{"formula": "Bi4FeSe4", "sg": "P-3m1", "xc": "r²SCAN", "density ρ [g/cm3]": 7.57, "cohesion energy [eV/atom]": 2.90, "N(E_F) [per eV per atom]": 0.138}
{"formula": "orthorhombic Li5Sn", "sg": "#71", "xc": "r²SCAN", "maximum local magnetic moment [μ_B]": 0.10, "J_s [T]": 0.09, "abs((N_↑ − N_↓)/(N_↑ + N_↓)) at E_F [%]": 38, "energy change from FM to the most stable non-FM ordering [meV per magnetic atom]": 8}
{"formula": "rhombohedral Cs3CoFeO5", "sg": "#160", "xc": "r2SCAN+rVV10", "formation energy from the elements [eV/atom]": -1.59}
{"formula": "tetragonal Ti2NbSn", "sg": "#131", "xc": "GGA-PBE", "formation energy from the elements [eV/atom]": -0.24}
{"formula": "NO2", "sg": "R3m", "xc": "HSE", "calculated smallest direct gap [eV]": 2.71}
{"formula": "tetragonal BaMg4SnSb2", "sg": "#123", "xc": "HSEsol", "calculated smallest direct gap [eV]": 0.68, "density ρ [g/cm3]": 4.37, "formation energy with respect to competing phases [meV/atom]": 36}
{"formula": "orthorhombic NaCuO2", "sg": "#63", "xc": "r2SCAN+rVV10", "bulk modulus B [GPa]": 61}
{"formula": "hexagonal K2Sr(O2)2", "sg": "#194", "xc": "r²SCAN", "formation energy from the elements [eV/atom]": -1.41}
{"formula": "monoclinic KFeTaN3", "sg": "#9", "xc": "r2SCAN+rVV10", "density ρ [g/cm3]": 5.88, "formation energy with respect to competing phases [meV/atom]": 85, "cohesion energy [eV/atom]": 5.50}
{"formula": "rhombohedral CsK2Ag3Bi2", "sg": "#166", "xc": "GGA-PBE", "magnetic moment [μ_B/atom]": 0.00}
{"formula": "triclinic CaCdB2O5", "sg": "#2", "xc": "r²SCAN", "formation energy from the elements [eV/atom]": -2.56}
{"formula": "trigonal LiBF4", "sg": "#144", "experiment": "LiBF4 (P3121): formation enthalpy = -1838.4 kJ/mol (298 K)", "xc": "r²SCAN", "formation energy from the elements [eV/atom]": -3.16}
{"formula": "half-Heusler HfIrBi", "sg": "F-43m", "xc": "GGA-PBE", "magnetic moment [μ_B/atom]": 0.00}
{"formula": "hexagonal NaZrS2", "sg": "#194", "xc": "r²SCAN", "shear modulus [GPa]": 35, "tensile modulus [GPa]": 89}
{"formula": "tetragonal Pd2AgGa", "sg": "#139", "xc": "r²SCAN", "atomic volume [Å^3/atom]": 15.2}
{"formula": "Ba6Dy3GaO12", "sg": "P2/c", "case": "compare: mixture", "xc": "RPBE against the same mixture", "RPBE energy relative to the mixture of competing phases [meV/atom]": 47}
{"formula": "monoclinic MnHfF8", "sg": "#15", "xc": "r2SCAN+rVV10", "magnetic moment [μ_B/atom]": 0.00}
{"formula": "cubic BaSnO3", "experiment": "smallest direct gap = 3.1 eV (cubic perovskite, single crystal, optical transmission)", "xc": "HSE", "calculated smallest direct gap [eV]": 3.08}
{"formula": "ε-FeO(OH)", "xc": "r2SCAN+U", "maximum altermagnetic splitting ΔE_max [eV]": 0.43, "average altermagnetic spin splitting [eV]": 0.089, "altermagnetic (AM) stabilisation energy ΔE = min(E_non-AM) − min(E_AM) [meV per magnetic atom]": 43.9}
{"formula": "orthorhombic Cs5I4Br", "sg": "#71", "xc": "r2SCAN+rVV10", "magnetic moment [μ_B/atom]": 0.00}
{"formula": "hexagonal AlBS3", "sg": "#169", "xc": "HSEsol", "calculated band gap [eV]": 3.30}
{"formula": "monoclinic CsAsS2", "sg": "#9", "xc": "r²SCAN", "magnetic moment [μ_B/atom]": 0.00}
{"formula": "RaYMn2O5", "sg": "P4/mmm", "xc": "r²SCAN", "magnetic moment [μ_B/atom]": 0.00}
{"formula": "rhombohedral Tl3AlF6", "sg": "#148", "xc": "r2SCAN+rVV10", "density ρ [g/cm3]": 7.48, "formation energy with respect to competing phases [meV/atom]": -15, "cohesion energy [eV/atom]": 4.36}